crystal & space group & theory & result & experiment \\
\hline
SrMn$_{2}$(PO$_{4}$)$_{2}$ & R$\bar{3}$ & r²SCAN+U shifted to the HSE06 gap & n(E ⊥ c) at 589 nm 1.76; index of refraction along c at a wavelength of 589 nm 1.75 & - \\
Ce$_{2}$H$_{4}$S & R$\bar{3}$m & r²SCAN shifted to the HSE06 gap & n(E ⊥ c) at 589 nm 2.51; index of refraction along c at a wavelength of 589 nm 2.47 & - \\
C$_{12}$H$_{11}$NO$_{4}$ & P$\bar{1}$ & r²SCAN+rVV10 shifted to the HSE06 gap & refractive index for 589 nm light polarised at an angle of 15° to the a-axis 1.59; principal refractive index at 589 nm (33° from b) 1.79; principal index of refraction at λ = 589 nm with vibration direction 33° from c 1.94 & - \\
KPbCrCl6 & P312 & r²SCAN+U+rVV10 shifted to the HSE06 gap & n(E ⊥ c) at 589 nm 1.91; index of refraction along c at a wavelength of 589 nm 1.83 & - \\
K$_{4}$NdAc$_{3}$S$_{8}$ & R$\bar{3}$m & r²SCAN+rVV10 shifted to the HSE06 gap & n(E ⊥ c) at 589 nm 2.23; index of refraction along c at a wavelength of 589 nm 2.11 & - \\
Y$_{5}$O$_{4}$(SeO$_{3}$)$_{2}$Cl$_{3}$ & C2/m & r²SCAN shifted to the HSE06 gap & principal index of refraction at λ = 589 nm with vibration direction 26° from c 1.86; real part of the refractive index for E ∥ b at 589 nm 1.92; refractive index for 589 nm light polarised at an angle of 27° to the a-axis 1.97 & - \\
C$_{8}$H$_{12}$N$_{2}$O$_{6}$ & P2$_{1}$/c & r²SCAN+rVV10 shifted to the HSE06 gap & index of refraction along c at a wavelength of 589 nm 1.57; real part of the refractive index for E ∥ b at 589 nm 1.58; refractive index at 589 nm normal to the bc plane 1.63 & - \\
KCaCuH$_{4}$ & P2$_{1}$/m & r²SCAN shifted to the HSE06 gap & refractive index at 589 nm for light polarized nearly perpendicular to the ab plane 1.92; real part of the refractive index for E ∥ b at 589 nm 1.99; refractive index for 589 nm light polarised at an angle of 6° to the a-axis 2.01 & - \\
AgScW2O8 & C2/c & r²SCAN shifted to the HSE06 gap & real part of the refractive index for E ∥ b at 589 nm 2.24; principal index of refraction at λ = 589 nm with vibration direction 12° from c 2.33; refractive index for 589 nm light polarised at an angle of 12° to the a-axis 2.43 & - \\
Hf2FePdSb2 & I-42d & r²SCAN shifted to the HSE06 gap & n(E ⊥ c) at 589 nm 5.72; index of refraction along c at a wavelength of 589 nm 5.89 & - \\
FrCr$_{5}$S$_{8}$ & C2/m & r²SCAN shifted to the HSE06 gap & refractive index for 589 nm light polarised at an angle of 20° to the a-axis 3.30; principal index of refraction at λ = 589 nm with vibration direction 35° from c 3.34; real part of the refractive index for E ∥ b at 589 nm 3.46 & - \\
C$_{6}$H$_{14}$Cl$_{4}$N$_{2}$Pd & P$\bar{1}$ & r²SCAN+rVV10 shifted to the HSE06 gap & principal refractive index at 589 nm (45° from b) 1.77; refractive index for 589 nm light polarised at an angle of 26° to the a-axis 1.78; principal index of refraction at λ = 589 nm with vibration direction 50° from c 1.86 & - \\
Cd$_{2}$MnNbO$_{6}$ & C2/m & r²SCAN+U shifted to the HSE06 gap & principal index of refraction at λ = 589 nm with vibration direction 59° from c 2.26; real part of the refractive index for E ∥ b at 589 nm 2.34; refractive index for 589 nm light polarised at an angle of 26° to the a-axis 2.42 & - \\
CsKTiSeS2 & C2/m & r²SCAN+rVV10 shifted to the HSE06 gap & real part of the refractive index for E ∥ b at 589 nm 2.06; principal index of refraction at λ = 589 nm with vibration direction 5° from c 2.29; n(589 nm) nearly ⊥ bc 2.33 & - \\
K$_{2}$Co(SeO$_{4}$)$_{2}$·2H$_{2}$O & P$\bar{1}$ & r²SCAN+U shifted to the HSE06 gap & principal index of refraction at λ = 589 nm with vibration direction 14° from c 1.64; refractive index for 589 nm light polarised at an angle of 57° to the a-axis 1.68; refractive index for 589 nm light polarised at an angle of 33° to the a-axis 1.69 & - \\
BiGaTeO$_{6}$ & P$\bar{3}$1c & r²SCAN shifted to the HSE06 gap & n(E ⊥ c) at 589 nm 2.15; index of refraction along c at a wavelength of 589 nm 2.16 & - \\
RuI$_{3}$Br & P2$_{1}$/m & r²SCAN+rVV10 shifted to the HSE06 gap & refractive index for 589 nm light polarised at an angle of 37° to the a-axis 2.28; real part of the refractive index for E ∥ b at 589 nm 2.60; principal index of refraction at λ = 589 nm with vibration direction 33° from c 2.83 & - \\
gallium monoselenide (GaSe) & P$\bar{6}$m2 & r²SCAN+rVV10 shifted to the HSE06 gap & n(E ⊥ c) at 589 nm 2.89; index of refraction along c at a wavelength of 589 nm 2.92 & refractive index = 2.993 (at 630 nm, in the basal plane, quoted from Abdullaev 1975), refractive index = 2.506 (at 1000 nm, along c, Mueller-matrix imaging ellipsometry) \\
LaPrI$_{6}$ & Amm2 & r²SCAN+rVV10 shifted to the HSE06 gap & refractive index along the a axis at 589 nm 2.46; real part of the refractive index for E ∥ b at 589 nm 2.47; index of refraction along c at a wavelength of 589 nm 2.33 & - \\
BaSrMgTe3 & Pnma & r²SCAN+rVV10 shifted to the HSE06 gap & refractive index along the a axis at 589 nm 2.63; real part of the refractive index for E ∥ b at 589 nm 2.62; index of refraction along c at a wavelength of 589 nm 2.63 & - \\
K$_{3}$Hg$_{2}$SbO$_{6}$ & C2/m & r²SCAN shifted to the HSE06 gap & principal index of refraction at λ = 589 nm with vibration direction 31° from c 1.90; real part of the refractive index for E ∥ b at 589 nm 1.97; refractive index for 589 nm light polarised at an angle of 19° to the a-axis 2.16 & - \\
C$_{4}$H$_{6}$N$_{3}$NaO$_{6}$ & P2$_{1}$/c & r²SCAN+rVV10 shifted to the HSE06 gap & refractive index at 589 nm normal to the bc plane 1.42; index of refraction along c at a wavelength of 589 nm 1.74; real part of the refractive index for E ∥ b at 589 nm 1.76 & - \\
Gd$_{4}$Zr$_{3}$O$_{12}$ & P1 & r²SCAN shifted to the HSE06 gap & principal index of refraction at λ = 589 nm with vibration direction 58° from c 2.03; refractive index for 589 nm light polarised at an angle of 29° to the a-axis 2.07; principal index of refraction at λ = 589 nm with vibration direction 33° from c 2.08 & - \\
CeI2Br6 & C2/c & r²SCAN+rVV10 shifted to the HSE06 gap & refractive index along the a axis at 589 nm 1.93; real part of the refractive index for E ∥ b at 589 nm 2.35; refractive index n for 589 nm light polarised normal to (001) 2.41 & - \\